First-principles data

Q: What does HISS give for Ag1 Cu1 Sb1 in P4/nmm?
A: The computed bandgap energy is 0.00 eV.

Q: What does HSE06 give for Re substituting for Pd in L12 PdCu3 in Pm-3m (1 in 8)?
A: The substitution energy is 3.51 eV.

Task: estimate the SG4 result for Al1 Ga2 Ru1 Sc3 Zn2 in Amm2.
Answer: cell volume per atom 17.1 Å^3/atom

Q: What does r2SCAN+rVV10 give for a ruthenium-on-iridium substitution (Ru_Ir) in iridium diphosphide (IrP₂) in P2₁/c (site fraction 1/12)?
A: The computed largest spacing between adjacent energy levels near the Fermi level is 0.739 eV and the computed HOMO-LUMO energy gap ΔEHL is 0.000 eV.
In experiments on undoped IrP2 (arsenopyrite, P21/c), the optical gap is 1.0 eV (powder, 295 K, approximate, diffuse reflectance).

Q: What does PBEsol give for the neutral chlorine self-interstitial (Clᵢ) in Bi1 Cl5 Cs2 in I4mm (32 atoms/cell)?
A: The cell spin magnetic moment is 1 Bohr magnetons and the maximum spin magnetic moment on a single atom is 0.148 Bohr magnetons.

Task: estimate the r²SCAN result for Co3Ag3Cu in R3m.
Answer: density of electronic states g(E) within roughly 0.2 eV on either side of the Fermi level 0.507 states/eV per atom, electron spin polarization in an energy window around EF -48.24 % and maximum spin magnetic moment on a single atom 2.061 Bohr magnetons

Task: estimate the HSE06 result for a neutral vacant scandium site (Vac_Sc) (site 3 of 3) in N1 O5 Sc5 in C2/m (33 atoms/cell).
Answer: density of electronic states g(E) within roughly 0.4 eV on either side of the Fermi level 0.170 states/eV per atom

Q: What does RS-DDH give for a neutral silver-on-gallium antisite (Ag_Ga) in Ag1 Ga1 O8 Se2 in C2/m (48 atoms/cell)?
A: The computed largest spacing between adjacent energy levels near the Fermi level is 1.877 eV, the cell spin magnetic moment is 2 Bohr magnetons and the maximum spin magnetic moment on a single atom is 0.766 Bohr magnetons.

Q: What does HISS give for a zirconium-on-tantalum substitution (Zr_Ta) (site 1 of 2) in Al1 Mo1 N2 Ta2 in P2₁/m (site fraction 1/8)?
A: The density of electronic states g(E) within roughly 0.4 eV on either side of the Fermi level is 0.233 states/eV per atom.

Task: estimate the r²SCAN result for C21 Hf2 Mo9 W10 in P3 (dopant pair: middle).
Answer: shortest Hf–Hf distance 4.100 Å

Task: estimate the HSE06@PBE result for a 2D sheet of tin dioxide (SnO₂) in P3̄m1 (1 monolayer).
Answer: computed bandgap energy 4.42 eV
Experiment gives bulk SnO2 (rutile, P42/mnm) a band gap of 3.8 eV (powder, UV-vis-NIR diffuse reflectance).

Q: What does HSE06 give for a (100) slab of Ge1 Ni5 in C2/m (7.4 Å thick film) (remark: doubtful: it includes the strain energy of another functional's geometry)?
A: The surface energy is 1.65 J/m².

Q: What does rVV10 give for an arsenic-on-selenium substitution (As_Se) (3-fold site) in In2 Se3 Zr1 in P2₁/m (site fraction 1/12)?
A: The computed HOMO-LUMO energy gap ΔEHL is 0.000 eV.

Q: What does HSE06 give for Pb6 S5 Se1 in P6̄2m (remark: doubtful: the cell and its end members may not have kept one structure)?
A: The ΔE_mix vs. P63/mmc PbS and P63/mmc PbSe is 3.385 meV/atom.

Q: What does r2SCAN-L give for a molybdenum-on-titanium substitution (Mo_Ti) in LN-type zinc metatitanate (site fraction 1/8)?
A: The computed largest spacing between adjacent energy levels near the Fermi level is 1.747 eV and the computed HOMO-LUMO energy gap ΔEHL is 0.202 eV.
Experimentally, undoped ZnTiO3 (R-3) has a band gap of 3.1 eV.

Task: estimate the HSE06 result for B2 C1 Ir2 La1 in I4/mmm.
Answer: density of electronic states g(E) within roughly 0.2 eV on either side of the Fermi level 0.314 states/eV per atom

Task: estimate the HISS result for a (110) slab of Ni2 W1 in Immm (6.4 Å thick film).
Answer: electron work function 5.10 eV

Q: What does r2SCAN-L give for a silver-on-gold substitution (Ag_Au) (next to 3 Mg and 6 Sc) in Au1 Mg1 Sc1 in P6̄2m (site fraction 1/9)?
A: The density of electronic states g(E) within roughly 0.4 eV on either side of the Fermi level is 0.828 states/eV per atom.

Task: estimate the TM result for the (10-10) surface of LaIr in P63/mmc (7.7 Å film).
Answer: electron work function 2.15 eV

Task: estimate the r2SCAN+D3(BJ)-ATM result for the (100) surface of MgLaNO in Pca21 (14.2 Å film).
Answer: electron affinity χ 1.65 eV

Task: estimate the PBEsol+D3(BJ) result for Ag substituting for Ge in alpha-cristobalite GeO2 in P41212 (1 in 8).
Answer: cell spin magnetic moment 1 Bohr magnetons and maximum spin magnetic moment on a single atom 0.172 Bohr magnetons

Task: estimate the r²SCAN result for a (010) slab of Al1 As5 B1 Ga3 in Cm (7.7 Å thick film).
Answer: VBM depth below vacuum 5.27 eV

Task: estimate the PET-OMat-S (machine-learned potential) result for RbKSe5 in Cm.
Answer: minimum optical phonon frequency ω_min at the Γ point (imaginary modes negative) 37.02 1/cm

Task: estimate the PBEsol result for MnGa3 in P42/mnm.
Answer: cell volume per atom 15.9 Å^3/atom